Computed values

tetragonal Mn3Pt (P-4m2, #115); DFT (r2SCAN); unscreened plasma energy of free electrons: 3.79 eV; least unscreened plasma energy over polarisations: 3.44 eV; lowest plasmon: 11.24 eV; sunlight absorbed by an opaque piece: 47 %; daylight through a 10 nm film: 23 %; width of hyperbolic range: 0.00 eV
orthorhombic Cs2PdSSe (Imm2, #44); r²SCAN + spin-orbit coupling; valence spin splitting: 0.00 meV; valence spin splitting coefficient α: 0.06 eV Å; conduction spin splitting: 46 meV
triclinic C15H12N4 (P-1, #2); r²SCAN+rVV10; elastic constant (C11): 18.4 GPa; elastic constant (C12): 8.0 GPa; elastic constant (C13): 7.6 GPa; elastic constant (C22): 32.2 GPa; elastic constant (C23): 14.9 GPa; elastic constant (C33): 19.8 GPa
tetragonal Ba2Cr2F11Tl (I4/mmm, #139); r²SCAN+U; mean Bader charge (Tl): 0.94 e; mean Bader charge (Ba): 1.74 e; mean Bader charge (Cr): 2.04 e; mean Bader charge (F): -0.77 e
rhombohedral O6Pb2TiZr (R3m, #160); r²SCAN shifted to the HSE06 gap; refractive index at long wavelengths: 2.39; electronic permittivity: 5.72; refractive index at 589 nm: 2.48; birefringence at long wavelengths: 0.060; birefringence at 589 nm: 0.073; Abbe number: 21 [experiment: PbZr0.5Ti0.5O3 (alloy, P4mm): refractive index 2.54 (film, ellipsometry at 633 nm); PbZr0.5Ti0.5O3 (perovskite, P4mm): electronic permittivity 5.64 (film, spectroscopic ellipsometry)]
hexagonal Ga3PtRh2Sc3 (P-62m, #189); DFT (r2SCAN); states at the Fermi level: 0.64 per eV per atom
trigonal Ba6IrO (P-31m, #162); r²SCAN+rVV10; nearest neighbours (Ba–O): 2.80 Å; nearest neighbours (Ba–Ir): 2.96 Å
tetragonal EuGe3Pd (I4mm, #107); DFT (r2SCAN); mean Bader charge (Eu): 1.39 e; mean Bader charge (Pd): -0.79 e; mean Bader charge (Ge): -0.20 e
BaZr4N6 (Cmcm); r²SCAN + spin-orbit coupling; valence spin splitting: 0.00 meV; valence spin splitting coefficient α: 0.00 eV Å; conduction spin splitting: 0.00 meV; conduction spin splitting coefficient α: 0.00 eV Å
monoclinic AcK3Pr2Se6 (C2/m, #12); r²SCAN+rVV10 (remark: 4f levels left out); energy above hull: 4 meV/atom; density: 4.76 g/cm³; formation energy with spin-orbit coupling: -2.038 eV/atom
orthorhombic NiTe2V (Pmna, #53); r²SCAN+rVV10; magnetic moment: 0.00 μB/atom
LiRu3O8 (P21/c); DFT (r2SCAN); electron mass (at 2° from c): 4.3 m_e; electron mass (along b): 10 m_e; electron mass (at 2° from the normal to the bc plane): 13 m_e